With r2SCAN meta-GGA, we obtain for Mn2Fe3Ga3 in Cmmm a volume of 13 Å³ per atom.
With r2SCAN meta-GGA, we obtain for ZnGaGeN3 in P21 a volume of 11 Å³ per atom.
Calculations on Ti2AlC in P4/nmm with r2SCAN meta-GGA yield a volume of 13 Å³ per atom.
With r²SCAN+D4, we obtain for GaSiAsSe in P-6m2 a volume of 24 Å³ per atom.
With r2SCAN meta-GGA, we obtain for Hf3S4 in Pm-3m a volume of 19 Å³ per atom.
Calculations on Ag4Al in I4/m with r2SCAN meta-GGA yield a volume of 17 Å³ per atom.
Calculations on Ni2SbAs in Pmmn with r2SCAN meta-GGA yield a volume of 16 Å³ per atom.
Calculations on Li7Pb2 in P-3m1 with r2SCAN meta-GGA yield a volume of 18 Å³ per atom. Experiment gives it a volume of 18.66 Å³/atom (diffraction).